Ba2Ni3 in P-3m1
functional: r²SCAN
mean atomic volume: 28 Å³ per atom

TeO3 in R-3c, at 8 GPa
functional: r²SCAN
mean atomic volume: 11 Å³ per atom
experiment: TeO3 (R-3c) at ambient pressure: volume = 11.35 Å³/atom (diffraction)

Ca2MgY in P4mm
functional: PET-OMAD-S (machine-learned potential)
mean atomic volume: 33 Å³ per atom

scheelite-type YVO4 in I41/a
functional: LDA
mean atomic volume: 11 Å³ per atom
experiment: YVO4 (I41/amd): volume = 13.28 Å³/atom (diffraction)

SrAgGa3 in Fmm2
functional: HISS
mean atomic volume: 21 Å³ per atom

In2Sb2S3Te3 in R-3m
functional: rVV10
mean atomic volume: 28 Å³ per atom

TaAlCu4 in F-43m
functional: HSE06
mean atomic volume: 13 Å³ per atom

SrTaP2O8 in C2/m, +1% biaxial strain in the (001) plane
functional: r²SCAN
mean atomic volume: 14 Å³ per atom

KPS3 in Immm
functional: SevenNet-l3i5 (machine-learned potential)
mean atomic volume: 28 Å³ per atom

CuAgB2Se4 in P-1
functional: r²SCAN
mean atomic volume: 20 Å³ per atom

ZnSbAs in P3m1
functional: rev-vdW-DF2
mean atomic volume: 23 Å³ per atom

Sc2ZrIn in P4/mmm
functional: HSE06
mean atomic volume: 23 Å³ per atom

AlSb in P6_3/mmc
functional: TM
mean atomic volume: 23 Å³ per atom
experiment: AlSb (F-43m): volume = 28.86 Å³/atom (diffraction)

Pb2CGe in P3m1
functional: PET-MAD-S 1.6 (machine-learned potential)
mean atomic volume: 25 Å³ per atom

CoPd2In2 in P3m1
functional: PET-OMat-S (machine-learned potential)
mean atomic volume: 18 Å³ per atom

MoMnFeAl in P4mm, +2.4% biaxial strain in the (100) plane
functional: HSEsol
mean atomic volume: 12 Å³ per atom

Cu4LiI5 in R-3m
functional: BEEF-vdW
mean atomic volume: 25 Å³ per atom

InGaAl3Sb5 in Imm2
functional: r2SCAN+SOC
mean atomic volume: 30 Å³ per atom

Hg5ZnSe2Te4 in P3m1
functional: SCAN+rVV10
mean atomic volume: 31 Å³ per atom

Ta2MoZn in P4/mmm
functional: SG4
mean atomic volume: 16 Å³ per atom

Sr2Au in Pnnm
functional: r²SCAN
mean atomic volume: 42 Å³ per atom

γ-GaSe, +1.6% uniaxial strain along [11-20]
functional: PET-MAD-S 1.6+D3(BJ) (machine-learned potential)
mean atomic volume: 25 Å³ per atom
experiment: unstrained GaSe (P63/mmc): volume = 24.24 Å³/atom (diffraction)

Pb4SSe2Te in R3m
functional: HSE06
mean atomic volume: 30 Å³ per atom

monoclinic NiTi, +1% uniaxial strain along [100]
functional: LDA
mean atomic volume: 13 Å³ per atom
experiment: unstrained NiTi (P21/m): volume = 13.68 Å³/atom (diffraction)

BiSb3Se6 in Pm
functional: rVV10
mean atomic volume: 29 Å³ per atom

Ba2Ir2CuRhB4 in C222
functional: PET-OMat-S (machine-learned potential)
mean atomic volume: 18 Å³ per atom

HgZn3S3Te in R3m, +0.8% uniaxial strain along [1-100]
functional: Stillinger-Weber (force field)
mean atomic volume: 23 Å³ per atom

Mg3Zn2Sn in P4/mmm
functional: SOGGA
mean atomic volume: 19 Å³ per atom

1T-ZrS2 in P-3m1
functional: r2SCAN+D3(BJ)
mean atomic volume: 23 Å³ per atom

Ru2AgGa4 in I4/mmm
functional: PBEsol
mean atomic volume: 15 Å³ per atom

WV2Si6 in C222
functional: PBEsol
mean atomic volume: 13 Å³ per atom

CdGaSbTe in R3m, +0.75% biaxial strain in the (0001) plane
functional: SevenNet-0 (machine-learned potential)
mean atomic volume: 34 Å³ per atom